Computed values

Q: What does r2SCAN give for KPd6Se2 (space group P4/mmm)?
A: The bulk modulus is 61 GPa.

Task: estimate the r2SCAN result for Ru16AuSi15 (space group Fm-3m).
Answer: bulk modulus 275 GPa

Task: estimate the r2SCAN+rVV10 result for orthorhombic LiNdBi (space group Pnma).
Answer: bulk modulus 48 GPa

Task: estimate the r2SCAN result for monoclinic LaPO (space group P21/m).
Answer: bulk modulus 77 GPa

Q: What does r2SCAN+rVV10 give for orthorhombic ZnMo2Re2S8 (space group Imm2)?
A: The bulk modulus is 115 GPa.

Q: What does r2SCAN give for monoclinic Th2C2Se (space group C2/c)?
A: The bulk modulus is 102 GPa.

Task: estimate the r2SCAN+D4 result for GeAs4Te7 (space group P-3m1).
Answer: bulk modulus 35 GPa

Q: What does r2SCAN give for orthorhombic Cd3Zn2TeSe4 (space group Imm2)?
A: The bulk modulus is 52 GPa.

Q: What does r2SCAN give for orthorhombic MoNiB2 (space group Pnma)?
A: The bulk modulus is 277 GPa.

Task: estimate the r2SCAN result for monoclinic Ga5As3Te3 (space group Cm).
Answer: bulk modulus 49 GPa

In experiments on LuVO4 (I41/amd), the bulk modulus is 147 GPa (powder, high-pressure X-ray diffraction in methanol-ethanol).
Q: What does r2SCAN give for zircon-type LuVO4 (space group I41/amd)?
A: The bulk modulus is 151 GPa.

Q: What does r2SCAN+rVV10 give for orthorhombic Sc4BiS2 (space group Pnma)?
A: The bulk modulus is 90 GPa.

Q: What does r2SCAN give for monoclinic CaY3Ti4O12 (space group Pm)?
A: The bulk modulus is 192 GPa.

Measurements on Zr2InC (P63/mmc) find a bulk modulus of 127 GPa (MAX phase).
Task: estimate the r2SCAN result for Zr2InC MAX phase (space group P63/mmc).
Answer: bulk modulus 127 GPa

Task: estimate the r2SCAN result for monoclinic Ni3Ir2 (space group C2/m).
Answer: bulk modulus 275 GPa

Q: What does PBEsol give for tetragonal ZrVSi (space group P4/nmm)?
A: The bulk modulus is 167 GPa.

Task: estimate the r2SCAN result for hexagonal BaThPd2P2 (space group P63/mmc).
Answer: bulk modulus 94 GPa

Task: estimate the r2SCAN result for orthorhombic V6O13 (space group Fmmm).
Answer: bulk modulus 184 GPa

Task: estimate the r2SCAN result for Fe3CoGa (space group R-3m).
Answer: bulk modulus 168 GPa

Q: What does r2SCAN+rVV10 give for Tl4As2S5 (space group Cm)?
A: The bulk modulus is 22 GPa.

Q: What does r2SCAN give for orthorhombic Sr3Sn5 (space group Cmcm)?
A: The bulk modulus is 36 GPa.

Task: estimate the r2SCAN result for CsCuO2 (space group Cmcm).
Answer: bulk modulus 35 GPa

Q: What does r2SCAN give for Sr2CoN2 (space group I4/mmm)?
A: The bulk modulus is 76 GPa.

Task: estimate the r2SCAN+rVV10 result for trigonal SrSiTeO6 (space group P312).
Answer: bulk modulus 126 GPa

Q: What does r2SCAN+rVV10 give for trigonal Mg2Al2Se4S (space group P-3m1)?
A: The bulk modulus is 41 GPa.

Task: estimate the r2SCAN result for tetragonal Th2Pd2In (space group P4/mbm).
Answer: bulk modulus 107 GPa

Q: What does r2SCAN give for orthorhombic Ag4Cd3Sn (space group Pmma)?
A: The bulk modulus is 77 GPa.

Q: What does r2SCAN give for CrB-type SrGe (space group Cmcm)?
A: The bulk modulus is 42 GPa.

Q: What does r2SCAN+rVV10 give for rhombohedral Ca2Hf7O16 (space group R-3)?
A: The bulk modulus is 199 GPa.

Q: What does r2SCAN give for Fe5Al4Si (space group C2/m)?
A: The bulk modulus is 100 GPa.

Q: What does PBEsol give for rhombohedral In3Se4 (space group R-3m)?
A: The bulk modulus is 33 GPa.

Task: estimate the r2SCAN+rVV10 result for trigonal In36TcTe18Se17 (space group P3m1).
Answer: bulk modulus 29 GPa